At the r2SCAN+rVV10 level, YLuSi2O7 (C2/m) shows a conduction-band effective mass of 0.50 m_0.

According to DFT-PBEsol, cubic strontium titanium oxide (-3% biaxial strain in the (111) plane) has a lowest optical phonon frequency at Γ (imaginary shown as negative) of 24.28 1/cm.

At the DFT-PBE level, GeSi2N4 (Pm) (-0.8% biaxial strain in the (100) plane) shows an energy difference ΔE with respect to the unstrained lattice of 2.099 meV/atom and an avg. in-plane stress (+ = tension) of -3.279 GPa.

According to WC, CoMnNa$_{2}$As$_{2}$ (P$\bar{4}$m2) (-0.8% biaxial strain in the (110) plane) (remark: doubtful) has a calculated bandgap of 0.00 eV.

According to DFT-PBEsol, Sn$_{2}$ZnMgO$_{6}$ (R3) has a B$_{0}$ of 156 GPa.

At the rSCAN level, ruthenium monosilicide (RuSi) (P6$_{3}$/mmc) (started as wurtzite) shows a calculated bandgap of 0.00 eV. As measured, RuSi (P213) has a band gap of 0.26 eV (electrical transport).

According to DFT-PBE, ZrSi3O8 (C2) has a ΔE$_{f}$ of -2.75 eV per atom.

At the PBE+D3(BJ) level, Sn$_{2}$TiS$_{4}$Se$_{2}$ (P$\bar{3}$m1) (remark: doubtful: the gap is so narrow that the bands may be inverted) shows a conduction-band effective mass of 0.88 m_0.